Compound	Space group	Case	measured	Functional	Result
Ba2TiMoO6	Fm-3m	-	-	GGA-PBEsol	density of states within about 0.2 eV of the Fermi level 0.347 states/eV per atom
Zr4Al3C6	P63/mmc	at 2.5 GPa	-	r²SCAN	volume 12.2 Å³ per atom
SnTiTe4	P2/m, monoclinic	uniaxial strain ∥ [010]: +2%	-	PBE+D3(BJ)	longest distance from Ti to its first shell of neighbours 2.780 Å; mean transverse strain -0.521 %
Si2CN4	Aea2	+2.4% biaxial strain in the (001) plane	-	PET-MAD-S 1.6 (machine-learned potential)	volume 13.7 Å³ per atom
AlCu2Ag2	R3m, rhombohedral	uniaxial strain ∥ [0001]: +1.2%	-	rSCAN	computed band gap 0.00 eV
cubic perovskite ZrBaO3	-	-	volume = 14.73 Å³/atom (diffraction)	PET-OMat-S (machine-learned potential)	volume 15.2 Å³ per atom
K3Mo2Cl9	P63/mmc	+2.4% biaxial strain in the (0001) plane	-	GGA-PBE	strain normal to the (0001) plane -0.930 %
InSc3Y2P6	Cm, monoclinic	-	-	r²SCAN	computed band gap 0.00 eV
GaS	P63mc	+2.25% shear strain between [1-100] and [11-20]	-	SevenNet-0+D3(BJ) (machine-learned potential)	energy relative to the unstrained cell 0.794 meV/atom; shear stress 0.528 GPa
Ge2Bi2S2Te3	Cm	-	-	r²SCAN	density 5.862 g/cm³; mean distance to the nearest neighbour 2.625 Å; lattice constant a 13.56 Å; lattice constant b 6.038 Å; lattice constant c 9.692 Å; β of the conventional cell 133.9 °
Mn3Co6Ga2Si	I4/mmm	-	-	GGA-PBEsol	lattice constant a 3.956 Å; lattice constant c 16.89 Å; density 8.616 g/cm³; mean distance to the nearest neighbour 2.412 Å; shortest distance from Ga to its first shell of neighbours 2.438 Å; longest distance from Ga to its first shell of neighbours 2.457 Å
Pb2HgS2Te	P3m1	-	-	GGA-PBEsol	shear modulus (Hill average) 7.74 GPa; Young's modulus (Hill average) 21.26 GPa; elastic constant C11 65.71 GPa; elastic constant C12 53.03 GPa; elastic constant C13 7.73 GPa; elastic constant C33 28.45 GPa